Lattice constant a, by material and method

Mn3ZnN antiperovskite. Calculations give 3.956 Å with r2SCAN. Experiment gives 3.902 Å (295 K) and 3.9 Å (cubic, 298 K).

Ba2Fe2OSe2F2 (I4/mmm). Calculations give 4.109 Å with PBEsol and 4.173 Å with r2SCAN. Measurements give 4.195 Å (293 K, X-ray diffraction).

beta-quartz BeF2. Calculations give 4.864 Å with r2SCAN, 4.884 Å with PBEsol and 4.922 Å with PBE. Measurements give 4.9 Å (diffraction).

DyNi2Al3 (P6/mmm). Calculations give 9.007 Å with PBE. In the lab it is 8.92 Å (HoNi2.6Ga2.4 type).